DFT results

Crystal; Space group; Case; measured; Method; Remark; Maximum spin magnetic moment on a single atom [μB]
nickel technetium bromide (NiTcBr6); No. 162; -; -; MS-B86bl; doubtful: the run may have ended in a false, metastable or unconverged electronic or spin state; 1.461
hafnium titanium vanadium oxide (Hf2TiVO8); No. 47; -; -; MS-B86bl; -; 1.030
Li3SbNi2O6; No. 12; (010) facet, 8.9 Å thick film; -; r2SCAN+rVV10; -; 1.657
lithium vanadium titanium selenide (LiVTiSe4); No. 8; (010) facet, 8.7 Å thick film; -; HSE06; doubtful; 2.240
protactinium chloride (PaCl4); No. 141; (001) facet, 5.6 Å thick film; -; HSE06; -; 0.924
orthorhombic La2CoO4; -; sulfur-for-oxygen substitution (6-fold site), 1 out of 16; -; HSE03; -; 2.615
calcium iron oxide (Ca4FeO5); No. 87; -; -; MS-B86bl; -; 3.634
cesium iridium palladium oxide (Cs2IrPdO6); No. 164; -; -; r2SCAN+D3(BJ); not the ground state; 1.240
CdCl2-type CoCl2; No. 166; two-dimensional (2D) nanosheet, layer count 3; -; HSE06; -; 2.677
xenotime HoPO4; -; (110) facet, 9.8 Å thick film; -; HSE06; -; 3.941
B6PAs3Sb2; No. 156; neutral vacant phosphorus site, periodic cell with 48 atoms; -; r2SCAN; doubtful: the cell, or its vacuum, may be too small for this result; 0.414
La2FeSnO6; R-3; (11-20) surface, 5.8 Å film; -; HSEsol; not the ground state; 3.906
beta-FeB4O7; -; -; -; r2SCAN+rVV10; -; 3.502
vanadium selenide (V2Se3); No. 2; -; -; HSEsol; not the ground state; 2.069
Cu2MnSiS4; No. 121; -; Cu2MnSiS4 (Pmn21): ordered moment 4.1 μB (for Mn, give or take 0.1, at 2 K, by neutron diffraction, on a powder); r2SCAN+rVV10; -; 4.314
inverse spinel NiAl2O4; No. 74; -; -; SCAN+rVV10; -; 1.655
VSn2 intermetallic; -; film with its surfaces parallel to the (0001) planes, approximately 7 Å thick, with Pb on the outermost Sn sites; -; PBEsol; -; 2.412
titanium vanadium oxide (TiVO4); No. 11; (001) facet, 17.9 Å thick film; -; PBEsol; -; 0.720
thallium manganese tin telluride (Tl2MnSnTe4); No. 121; -; -; LDA; not the ground state; 4.649
cesium manganese bromide (Cs2MnBr6); No. 225; (111) facet, 12.2 Å thick film; -; EV93; -; 3.134
magnesium iron carbide (MgFe3C); No. 166; -; -; HSEsol; -; 2.624
VPt3S4Se4; No. 6; two-dimensional (2D) nanosheet, 1-layer-thick film; -; rVV10; -; 1.089
SrI2-type EuI2; -; -; -; r2SCAN; -; 6.986
AmI2; P21/c; (001) surface, 7.6 Å film; -; PBEsol+U; -; 6.683